Calculated properties

tetragonal Cu2GaAlTe4 (#82)
functional: WC
calculated E_gap: 0.65 eV
experimental value: Cu2GaAlTe4 (alloy, I-42d): band gap 1.65 eV (film, optical absorption)

Mg4SnGeSi2N8 (P1), +1% uniaxial strain along [001]
functional: HSE06+D3(BJ)
calculated E_gap: 4.02 eV

InGaAl2N4 (P3m1), +1% uniaxial strain along [1-100], other dimensions held
functional: GLLB-SC
calculated E_gap: 2.37 eV

L12 Ni3Mn (Pm-3m)
functional: revTPSS
calculated E_gap: 0.00 eV
experimental value: band gap 0 eV (ordered fcc, metallic, no gap)